{"formula": "WSSe", "sg": "P3m1", "case": "(0001) in-plane biaxial strain of +0.8%", "measured": "WSSe (alloy, P63/mmc): optical gap 1.77 eV (1 layer, micro-photoluminescence peak)", "xc": "PBE+D3(BJ)", "theoretical smallest direct gap [eV]": 1.169}
{"formula": "wurtzite LiF", "sg": "P63mc", "case": "at 6 GPa", "measured": "LiF (Fm-3m) at ambient pressure: band gap 13.6 eV (direct)", "xc": "LAK", "theoretical smallest direct gap [eV]": 8.793}
{"formula": "SrBaTi2O6", "sg": "P4/mmm", "measured": "SrBaTi2O6 (alloy, Pm-3m): smallest direct gap 3.96 eV (film, optical transmittance)", "xc": "PBE0", "theoretical smallest direct gap [eV]": 4.254}
{"formula": "GeSi7C8", "sg": "R3m", "xc": "DFT-PBE", "theoretical smallest direct gap [eV]": 2.457}
{"formula": "LiTl2Bi3Se6", "sg": "C2/m", "case": "-1.5% biaxial strain in the (010) plane", "xc": "HSE06@PBE", "theoretical smallest direct gap [eV]": 1.041}
{"formula": "AlN", "sg": "P63/mmc", "measured": "AlN (F-43m): smallest direct gap 5.93 eV (film, spectroscopic ellipsometry)", "xc": "HSE06@PBE", "theoretical smallest direct gap [eV]": 6.839}
{"formula": "Mg2SSe", "sg": "P3m1", "xc": "PBEsol0", "theoretical smallest direct gap [eV]": 4.421}
{"formula": "Al4Se3S", "sg": "P3m1", "xc": "HSE06@PBE", "theoretical smallest direct gap [eV]": 3.048}
{"formula": "Ga4TeSeS2", "sg": "P3m1", "case": "+1% biaxial strain in the (0001) plane", "xc": "HSE06@PBE", "theoretical smallest direct gap [eV]": 0.945}
{"formula": "wurtzite GaN", "sg": "P63mc", "case": "at 9 GPa", "measured": "GaN (P63mc) at ambient pressure: band gap 3.39 eV (300 K)", "xc": "PBE0@PBE", "theoretical smallest direct gap [eV]": 3.967}
{"formula": "SnSi4C5", "sg": "I-4m2", "xc": "DFT-PBEsol", "theoretical smallest direct gap [eV]": 1.106}
{"formula": "ZnTe", "sg": "P63mc", "case": "started as P63mc (form 2)", "measured": "ZnTe (cubic, F-43m): band gap 2.25 eV (300 K)", "xc": "HSEsol", "theoretical smallest direct gap [eV]": 2.148}
{"formula": "Ge2N2O", "sg": "Cmc21", "case": "(001) in-plane biaxial strain of +0.8%", "xc": "GLLB-SC", "theoretical smallest direct gap [eV]": 4.712}
{"formula": "Y2ScInN4", "sg": "R3m", "case": "(11-20) in-plane biaxial strain of +0.5%", "xc": "DFT-PBE", "theoretical smallest direct gap [eV]": 1.482}
{"formula": "ZrO2", "sg": "P42/nmc", "measured": "ZrO2 (tetragonal, P42/nmc): smallest direct gap 5.87 eV (film, nanostructure, 5 nm layers in Al2O3 nanolaminate, Al2O3 absorption subtracted, optical transmission and reflection)", "xc": "GW (G0W0@PBE)", "theoretical smallest direct gap [eV]": 5.735}
{"formula": "ZrTi3O8", "sg": "C2/m", "case": "at 12 GPa", "xc": "RPBE", "theoretical smallest direct gap [eV]": 2.448}
{"formula": "rhombohedral double perovskite Ba2BiTaO6", "measured": "Ba2BiTaO6 (R-3): band gap 3.2 eV (film, 40 nm, optical absorption)", "xc": "DFT-r2SCAN", "theoretical smallest direct gap [eV]": 2.926}
{"formula": "In2SeS", "sg": "R3m", "xc": "PBE+D3(BJ)", "theoretical smallest direct gap [eV]": 0.496}
{"formula": "ScAs (scandium arsenide)", "sg": "F-43m", "xc": "B3LYP", "theoretical smallest direct gap [eV]": 2.865}
{"formula": "cubic perovskite yttrium orthoaluminate", "xc": "DFT-PBE", "theoretical smallest direct gap [eV]": 3.445}
{"formula": "NaNbO3 (sodium niobium oxide)", "sg": "R3m", "measured": "NaNbO3 (Pbcm): smallest direct gap 4.45 eV (295 K, spectroscopic ellipsometry)", "xc": "PBE0", "theoretical smallest direct gap [eV]": 5.692}
{"formula": "zinc-blende cadmium selenide", "sg": "F-43m", "measured": "band gap 1.7 eV (sphalerite, 300 K, direct)", "xc": "revPBE+D3(BJ)", "theoretical smallest direct gap [eV]": 0.704}
{"formula": "H2TaNbO6", "sg": "R3", "xc": "HSE06@PBE", "theoretical smallest direct gap [eV]": 4.657}
{"formula": "Si2GeN4", "sg": "P1", "case": "[010] axis strained uniaxially by +0.5%", "xc": "HSE06@PBE", "theoretical smallest direct gap [eV]": 5.284}
{"formula": "Mo2S3Te", "sg": "P3m1", "case": "[0001] axis strained uniaxially by -1.5%", "xc": "B3LYP", "theoretical smallest direct gap [eV]": 1.758}
{"formula": "4H-silicon carbide", "sg": "P63mc", "case": "(0001) in-plane biaxial strain of +1.2%", "measured": "unstrained SiC (cubic, F-43m): smallest direct gap 6.0 eV (300 K)", "xc": "PBE0@PBE", "theoretical smallest direct gap [eV]": 5.087}
{"formula": "Cs2HgO2", "sg": "I4/mmm", "case": "-2% biaxial strain in the (001) plane", "xc": "PBE0@PBE", "theoretical smallest direct gap [eV]": 4.349}
{"formula": "GaAl3B2As6", "sg": "Cm", "case": "(001) in-plane biaxial strain of -0.5%", "xc": "revPBE", "theoretical smallest direct gap [eV]": 0.439}
{"formula": "Na2Te (sodium telluride)", "sg": "Pnma", "xc": "DFT-PBE", "theoretical smallest direct gap [eV]": 1.626}
{"formula": "Al4P2AsSb", "sg": "Pmm2", "xc": "DFT-PBEsol", "theoretical smallest direct gap [eV]": 0.646}
{"formula": "SnPtS4", "sg": "P-3m1", "xc": "GW (G0W0@PBE)", "theoretical smallest direct gap [eV]": 1.933}
{"formula": "HfSSe", "sg": "P21/m", "case": "-1.6% uniaxial strain along [001]", "xc": "PBE+D3(BJ)", "theoretical smallest direct gap [eV]": 0.686}